Task: estimate the GW (G0W0 from PBEsol) result for ScGe2BiTe5 [P3m1] (-1% biaxial strain in the (0001) plane).
Answer: computed direct gap Eg,dir 0.918 eV

Task: estimate the PBEsol result for Pt2CoNi9 [P4/mmm] (on the lattice of Mn2CoNi9).
Answer: computed band-gap energy 0.0 eV

Task: estimate the PET-OMAD-S (machine-learned potential) result for Zr6W [R-3].
Answer: elastic constant C11 121.3 GPa, elastic constant C12 79.13 GPa, elastic constant C13 68.11 GPa, elastic constant C33 119.3 GPa and elastic constant C44 2.83 GPa

Q: What does r2SCAN give for Pd2CuSn4 [R-3m] (+1% biaxial strain in the (11-20) plane)?
A: The volume per atom is 21 Å^3/atom.

Q: What does HSE06 give for monoclinic Ba2BiTaO6 (-4.5% uniaxial strain along [010], other dimensions held)?
A: The computed direct gap Eg,dir is 3.280 eV and the stress along the uniaxial loading direction (positive for tension) is -11.12 GPa.
Experimentally, Ba2BiTaO6 (R-3) has a band gap of 3.2 eV (film, 40 nm, optical absorption).

Task: estimate the MACE-MPA-0 (machine-learned potential) result for Li2CP2 [I4/mmm] (remark: doubtful: it relaxed to a cell whose proportions differ from the given one's by over 8%).
Answer: Hill shear modulus 2.75 GPa, VRH Young's modulus 7.89 GPa, elastic constant C11 24.34 GPa, elastic constant C12 19.80 GPa, elastic constant C13 18.55 GPa and elastic constant C33 24.94 GPa

Q: What does r2SCAN+rVV10 give for C20H16Br2 [P-1]?
A: The computed direct gap Eg,dir is 3.371 eV.

Task: estimate the HSEsol result for Nb2C [P-3m1].
Answer: volume per atom 14 Å^3/atom

Q: What does r2SCAN give for CuNi2IO6 [R3]?
A: The density of states within about 0.2 eV of the Fermi energy is 0.299 states/eV per atom, the spin polarization around the Fermi energy is -75.21 % and the largest single-site spin moment (m_max) is 1.671 μ_B.

Q: What does optB88-vdW give for CrSn3 [I4/mmm]?
A: The net magnetic moment μ is 1.0 μ_B/atom.

Q: What does GFN1-xTB (tight binding) give for Rh7Ag [Fm-3m]?
A: The Hill shear modulus is 47.94 GPa, the VRH Young's modulus is 132.0 GPa, the elastic constant C11 is 246.8 GPa, the elastic constant C12 is 144.2 GPa, the elastic constant C44 is 45.83 GPa and the Poisson's ratio from the Hill-averaged bulk and shear moduli is 0.377.

Task: estimate the r2SCAN result for Pt4PdNi [Cmmm].
Answer: theoretical density 17.51 g/cm3, average nearest-neighbor distance ⟨dNN⟩ 2.643 Å, unit cell dimension a 2.719 Å, b-axis length 14.10 Å, lattice parameter c 4.679 Å and avg. NN distance at the Pt site (12 neighbors) 2.816 Å

Q: What does PBEsol give for HfPo [P6_3/mmc]?
A: The lowest optical phonon frequency at Γ (imaginary shown as negative) is 75.73 cm⁻¹.

Q: What does HSE06+D3 give for α-krypton(II) fluoride (at 2 GPa)?
A: The unit cell dimension a is 4.017 Å, the lattice parameter c is 6.444 Å, the theoretical density is 3.889 g/cm3, the average nearest-neighbor distance ⟨dNN⟩ is 1.875 Å, the shortest bond length from Kr to its first coordination sphere is 1.875 Å and the longest Kr bond length in the first coordination shell is 1.875 Å.
Measurements on KrF2 (I4/mmm) at ambient pressure find a = 4.179, c = 6.489 Å (single crystal, 148 K, single-crystal X-ray diffraction). Measurements on KrF2 (solid) at ambient pressure find a density of 3.22 g/cm³.

Q: What does rev-vdW-DF2 give for C2H6Cl5SeTa [Cmc2_1]?
A: The computed band-gap energy is 2.3 eV.

Task: estimate the HSEsol+SOC result for Rh3P2 [P-4m2].
Answer: density of states within about 0.2 eV of the Fermi energy 0.346 states/eV per atom

Q: What does M06-2X give for C4H3FeO4P [Cc]?
A: The computed direct gap Eg,dir is 7.513 eV.

Task: estimate the PBEsol+D3 result for Ga4NP2As [Cm] (-3% uniaxial strain along [001]).
Answer: computed band-gap energy 0.0 eV

Task: estimate the PBEsol result for Al8P5As3 [Pm].
Answer: heat of formation -0.5 eV per atom

Q: What does vdW-DF-C09 give for Mg2Hg2ZnTe5 [I-4m2] (+2% biaxial strain in the (001) plane, other dimensions held)?
A: The reciprocal of the direction-averaged inverse hole effective mass is 0.194 m_0.

Q: What does SevenNet-l3i5 (machine-learned potential) give for Cd3Dy [I4/mmm] (+2.4% uniaxial strain along [110], other dimensions held) (remark: doubtful)?
A: The total energy per atom referenced to zero strain is 2.422 meV atom⁻¹ and the stress along the uniaxial loading direction (positive for tension) is 1.357 GPa.

Q: What does PET-OMat-S (machine-learned potential) give for VFe2Pd6 [Fmmm] (-1% uniaxial strain along [001])?
A: The volume per atom is 14 Å^3/atom.

Task: estimate the rVV10 result for C6H4FNO [P2_1].
Answer: theoretical density 1.414 g/cm3, average nearest-neighbor distance ⟨dNN⟩ 1.180 Å, unit cell dimension a 7.048 Å, b-axis length 3.631 Å, lattice parameter c 11.92 Å and conventional unit-cell parameter β 105.7 degrees

Task: estimate the PET-OMat-S (machine-learned potential) result for Rh6Pt [C2/m] (remark: without LO-TO splitting).
Answer: top zone-centre optical mode 205 cm⁻¹

Q: What does PBEsol give for cadmium(II) telluride [P4_2/mnm]?
A: The theoretical density is 5.504 g/cm3, the average nearest-neighbor distance ⟨dNN⟩ is 2.793 Å, the unit cell dimension a is 7.924 Å, the lattice parameter c is 4.613 Å and the avg. NN distance at the Cd site (4 neighbors) is 2.821 Å.
Measurements on CdTe (F-43m) find a density of 5.85 g/cm³ (300 K).

Task: estimate the PBEsol result for Ge2SnSiO8 [Pmmm].
Answer: aggregate shear-wave velocity VS 4.630 km/s and elastic Debye temperature θD 718.0 K

Task: estimate the optB88-vdW result for D022 vanadium trialuminide [I4/mmm] (+3.6% shear strain between [100] and [001]).
Answer: power reflection coefficient at 589 nm 55.16 %, RI at 589 nm 5.245, k (589 nm) 2.791, RI at 193 nm 0.836 and k (193 nm) 3.117

Q: What does r2SCAN give for Al3BNP3 [Cm] (+2% biaxial strain in the (010) plane)?
A: The optical absorption threshold at 10 per micron is 2.767 eV, the power reflection coefficient at 589 nm is 28.15 %, the RI at 589 nm is 3.253, the RI at 193 nm is 2.123 and the k (193 nm) is 2.642.

Q: What does PBEsol give for K2SnCl4I2 [I4/mmm]?
A: The electron effective mass m* is 0.34 m_0.

Task: estimate the RS-DDH result for Pb2ScBiO6 [Fm-3m].
Answer: computed band-gap energy 3.6 eV

Task: estimate the LDA result for Ni2Ir2GeSi [P4/mmm].
Answer: density of states within about 0.4 eV of the Fermi energy 0.662 states/eV per atom

Q: What does HSE06 give for Nb2Sn2S7Se [P3m1] (at 1 GPa)?
A: The density of states within about 0.4 eV of the Fermi energy is 0.290 states/eV per atom.